r2SCAN meta-GGA gives C2LaW in Pnma a volume of 15.0 Å³ per atom. r2SCAN meta-GGA predicts that GdYCF2 in P3m1 has a volume of 15.1 Å³ per atom. r2SCAN meta-GGA predicts that Zr6PtZn5 in Immm has a volume of 18.4 Å³ per atom. r²SCAN+rVV10 predicts that Ca2Cl6LiNa in R3 has a volume of 24.3 Å³ per atom. r²SCAN+rVV10 gives CsK2LaCl6 in R3 a volume of 36.2 Å³ per atom. r2SCAN meta-GGA gives GaHf4N2 in Cmcm a volume of 14.9 Å³ per atom. r2SCAN meta-GGA gives Ca3Cu3Ga8 in Immm a volume of 17.8 Å³ per atom. r2SCAN meta-GGA gives Al3Hf2NiPt2Zr in Amm2 a volume of 16.9 Å³ per atom. r2SCAN meta-GGA predicts that Pd4AlSn in Pnma has a volume of 15.8 Å³ per atom. r2SCAN meta-GGA predicts that CaZn6Si2 in P4/mmm has a volume of 16.2 Å³ per atom. r2SCAN meta-GGA predicts that LiTaO3 (lithium tantalate) in P4/mbm has a volume of 11.3 Å³ per atom. Experimentally, LiTaO3 (R3c) has a volume of 10.56 Å³/atom (diffraction). r2SCAN meta-GGA predicts that Zr3PdPt2ZnIn2 in Amm2 has a volume of 18.8 Å³ per atom.